Simulation summary

rutile tin dioxide (P4_2/mnm, no. 136) by HSE06 => calculated direct band gap 2.827 eV; vs experiment: band gap 3.6 eV (300 K, optical)
bismuth selenide (Bi2Se3), two-dimensional (2D) nanosheet by GGA-PBE => ΔHf -0.38 eV/atom
InC (Fm-3m, no. 225) by LDA => average volume per atom 13.3 Å3/atom
L12 Pt3Sn (Pm-3m, no. 221), pressure: 8 GPa by LDA => average volume per atom 15.2 Å3/atom; vs experiment: Pt3Sn (Pm-3m) at ambient pressure: volume 16.00 Å³/atom (diffraction)